rhombohedral MnFe4 (space group R-3m), (0001) surface plane, film thickness 4.0 Å / DFT (PBEsol) / surface energy σ: 3.17 J m⁻²
tetragonal Nb2MoGa2 (space group P4/mbm), (100) surface plane, film thickness 6.7 Å / r2SCAN+SOC / D(E) averaged from about 0.2 eV below to about 0.2 eV above EF: 0.823 states/eV per atom
Sc3Rh4Cu (space group R-3m) / HSE06 hybrid DFT / calculated energy gap: 0.00 eV
tetragonal BaRh2Zn2 (space group I4/mmm), Cs atom occupying a Ba lattice site (CsBa), 1 out of 5 / MACE-MPA-0 (machine-learned potential) / ΔE_sub: 2.04 eV
ZrTe2 (space group P63mc) / DFT-LDA / D(E) averaged from about 0.4 eV below to about 0.4 eV above EF: 0.356 states/eV per atom
rhombohedral In4Al3P7 (space group R3m), neutral P-on-Al antisite defect (PAl) (site 2 of 3), cell size N_atoms = 42 / HSE06 hybrid DFT / calculated widest DOS gap near the Fermi level EF: 0.845 eV / calculated HOMO-LUMO gap: 0.845 eV
tetragonal ordered Mg0.2Zn0.8Te (space group I-4m2), Al atom occupying a Zn lattice site (AlZn) (site 1 of 2), 1 out of 12 / r2SCAN meta-GGA / a: 4.391 Å / lattice parameter c: 31.12 Å / average nearest-neighbor distance at the 4-coordinate dopant site: 2.717 Å / lattice volume change on a per-atom basis: 1.488 %
orthorhombic YBO2Se (space group Cmc21), (100) surface plane, film thickness 8.4 Å / HSE06 hybrid DFT / conduction band minimum below the vacuum level: 2.02 eV
Hf2SSe3 (space group P3m1), neutral Se vacancy (site 2 of 3), 24-atom cell / rev-vdW-DF2 (remark: doubtful: the moment doesn't fit the electron count, so bands are partly filled on this k-mesh) / calculated widest DOS gap near the Fermi level EF: 0.209 eV / calculated HOMO-LUMO gap: 0.000 eV; vs experiment: undoped Hf2SSe3 (alloy, P-3m1): band gap 1.35 eV (300 K, optical absorption edge)
monoclinic Y3ZrIr8 (space group Cm), Hf atom occupying an Y lattice site (HfY) (next to 12 Ir, 1 Y and 3 Zr), 1 out of 9 / DFT (PBEsol) / a: 9.113 Å / unit-cell parameter b: 5.261 Å / lattice parameter c: 9.121 Å / average nearest-neighbor distance at the 16-coordinate dopant site: 3.075 Å / lattice volume change on a per-atom basis: -0.488 %
PdPbF6 (space group R-3m), neutral Pb vacancy, 32-atom cell, from the pure elements / r2SCAN meta-GGA / defect formation enthalpy ΔHf: 8.57 eV
monoclinic W3MoGe2Si6 (space group C2/m), Ga atom occupying a Si lattice site (GaSi) (next to 3 Mo, 5 Si and 2 W), 1 out of 18 / HSE06 hybrid DFT (remark: doubtful: it includes the strain energy of another functional's geometry) / ΔE_sub: 0.52 eV
orthorhombic CoNiAgCu (space group Pmm2), Pd atom occupying an Ag lattice site (PdAg), 1 out of 8 / r2SCAN+rVV10 / D(E) averaged from about 0.4 eV below to about 0.4 eV above EF: 0.685 states/eV per atom / near-EF spin polarization: -55.75 % / total spin magnetic moment of the cell: 20.05 μ_B / largest on-site spin moment: 2.071 μ_B
tetragonal LaNiRhSn2 (space group P4/nmm), (100) surface plane, film thickness 6.6 Å / DFT (PBEsol) / D(E) averaged from about 0.2 eV below to about 0.2 eV above EF: 0.930 states/eV per atom
rhombohedral Sc2SiTe (space group R-3m), (10-10) surface plane, film thickness 4.5 Å / DFT-LDA / D(E) averaged from about 0.2 eV below to about 0.2 eV above EF: 0.912 states/eV per atom
trigonal ordered Zr0.75Ti0.25Se2 (space group P-3m1) / DFT-LDA / D(E) averaged from about 0.4 eV below to about 0.4 eV above EF: 0.233 states/eV per atom